Computed values

[DFT-PBEsol] Mg3PAs (space group Pmm2, orthorhombic), +1% biaxial strain parallel to (001) (remark: doubtful): average electronic part of the relative permittivity = 8.146
[PBEsol+D3(BJ)] wurtzite cadmium(II) selenide, uniaxial [0001] strain of -1%: calculated smallest valence-to-conduction band gap at the same k-point = 0.799 eV; vs experiment: unstrained CdSe (hexagonal, P63mc): band gap = 1.74 eV
[GW (G0W0 from PBE)] ScBiGa2O6 (space group R3, rhombohedral), cell parameters taken from YBiGa2O6: calculated band gap = 3.75 eV
[revTPSS] FePt (iron platinum) (space group Pm-3m, cubic) (remark: not the ground state): volume = 13.8 Å³/atom; vs experiment: FePt (P4/mmm): volume = 13.70 Å³/atom (diffraction)